{"compound": "HfNiPd2", "space_group": "P63/mmc", "method": "r2SCAN", "average volume per atom [Å³ per atom]": 15}
{"compound": "NaO₃W", "space_group": "Im-3", "method": "r2SCAN", "average volume per atom [Å³ per atom]": 11, "experiment": "NaO3W (Pm-3m): volume = 11.50 Å³/atom (diffraction)"}
{"compound": "La(SeO3)F", "space_group": "P21/c", "method": "r2SCAN", "average volume per atom [Å³ per atom]": 15}
{"compound": "Ac₂PbPd₂", "space_group": "P4/mbm", "method": "r2SCAN", "average volume per atom [Å³ per atom]": 28}
{"compound": "Fe₅MgO₉", "space_group": "P-1", "method": "r2SCAN+U", "average volume per atom [Å³ per atom]": 10}
{"compound": "La₃MoO₆", "space_group": "R-3", "method": "r2SCAN+U+rVV10", "average volume per atom [Å³ per atom]": 16}
{"compound": "Al₂BeGa₄Mg₂Te₁₂", "space_group": "C2", "method": "r2SCAN", "average volume per atom [Å³ per atom]": 31}
{"compound": "Ga₁₃In₂O₂₄Rh", "space_group": "P-1", "method": "r2SCANh", "average volume per atom [Å³ per atom]": 11}